First-principles data

With HISS, we obtain for orthorhombic MgZr₃N (Pmmm, orthorhombic) (-3.6% (100) biaxial strain, out-of-plane dimension fixed) a calculated band gap of 0.00 eV.

With DFT-r2SCAN, we obtain for hexagonal ErAl₂ (P6/mmm, hexagonal) (remark: without LO-TO splitting) a highest zone-center phonon frequency of 366 cm-1.

Calculations on monoclinic LaInSe₃ (P2₁/m, monoclinic) with DFT-r2SCAN yield a formation energy of -1.45 eV/atom.

With r2SCAN+rVV10, we obtain for MgSn3O4 (Pmm2) a mean electron effective mass of 0.40 m_e.

Calculations on 1T-NbTe₂ (uniaxial [11-20] strain of +2.25%) with HSE06+D3(BJ) yield a density of states within about 0.2 eV of the Fermi level of 0.504 states/eV per atom, a mean Fermi velocity of 5.780 10⁵ m/s, an energy relative to the unstrained cell of 3.816 meV/atom and a uniaxial stress, positive in tension of 2.417 GPa.

Calculations on HfTaW2C4 (Cmmm) (on the lattice of HfTaNb2C4) with DFT-HSE06 yield a density of states within about 0.2 eV of the Fermi level of 0.298 states/eV per atom.

Calculations on hexagonal RbAgSc₂S₄ (P-6m2, hexagonal) with DSH yield a calculated smallest direct gap of 3.962 eV.

Calculations on trigonal Hg₂ZnSe₃ (P3m1, trigonal) (at a pressure of 8 GPa) with SOGGA (remark: without LO-TO splitting) yield a highest zone-center phonon frequency of 254 cm-1.

Calculations on tetragonal NaAgGa₂S₄ (I-4, tetragonal) with PBEsol+D3 yield a formation energy of -0.84 eV/atom.

With DFT-HSE06, we obtain for monoclinic ordered Zn₀.₅Hg₀.₅O (C2/c, monoclinic) (ε_biax = -1.5% in the (001) plane) a calculated smallest direct gap of 2.337 eV.

Experimentally, InI (Cmcm) has a volume of 37.20 Å³/atom (diffraction). Calculations on orthorhombic InI (Cmcm, orthorhombic) with AM05 yield a volume of 36.1 Å³/atom.

With DFT-PBEsol, we obtain for rhombohedral RbBrCl₂ (R-3m, rhombohedral) (remark: without LO-TO splitting) a highest zone-center phonon frequency of 276 cm-1.

With DFT-r2SCAN, we obtain for monoclinic ordered Ta₀.₅Nb₀.₅Pt (C2/m, monoclinic) (ε_biax = +1.6% in the (001) plane) a volume of 16.5 Å³/atom.

Calculations on monoclinic Li₃Tl₂Br₅ (C2/m, monoclinic) (ε_biax = +0.5% in the (001) plane) with MACE-MPA-0 (machine-learned potential) yield a volume of 29.4 Å³/atom.

With DFT-HSE06, we obtain for hexagonal ordered ZrCuGa₀.₅Al₀.₅ (P-6m2, hexagonal) (same cell size and shape as Zr₂Pt₂GaAl) a calculated band gap of 0.00 eV.

With DFT-HSE06, we obtain for trigonal Ba₃HfZr₂O₉ (P-3m1, trigonal) (+1.12% shear, axes [0001] and [11-20]) a mean distance to the nearest neighbour of 2.260 Å, a shortest distance from O to its first shell of neighbours of 2.079 Å and a longest distance from O to its first shell of neighbours of 2.106 Å.

With vdW-DF3-opt1, we obtain for Mg3HgZn4Te8 (P3m1) (remark: doubtful: it includes the strain energy of another functional's geometry) a formation energy of -0.51 eV/atom.

With HISS, we obtain for TaMo4 (R-3m) a calculated band gap of 0.00 eV.

Calculations on trigonal ordered CaZn₂S₂.₅Se₀.₅ (P3m1, trigonal) with DFT-PBEsol yield a formation energy of -1.08 eV/atom.

Calculations on Rb2TeO2F4 (I4/m) with DFT-PBEsol (remark: doubtful) yield a hole mass (harmonic mean over directions) of 6.488 m_e.

With DFT-r2SCAN, we obtain for rhombohedral Y₂ZnTiO₆ (R-3, rhombohedral) a hole mass (harmonic mean over directions) of 1.044 m_e.

Calculations on monoclinic ordered Mo₀.₂₅W₀.₇₅O₃ (Pm, monoclinic) with DFT-HSE06 (remark: doubtful: the cell and its end members may not have kept one structure) yield an energy of mixing from WO3 and MoO3 in the Pbcm structure of 2.732 meV/atom.

With DFT-HSE06, we obtain for monoclinic Cd₆SeS₃Te₂ (C2, monoclinic) a calculated band gap of 1.39 eV.

When CdGa2Se4 (I-4) is measured, the volume is 25.28 Å³/atom (diffraction). Calculations on tetragonal CdGa₂Se₄ (P-42m, tetragonal) with HISS yield a volume of 25.8 Å³/atom.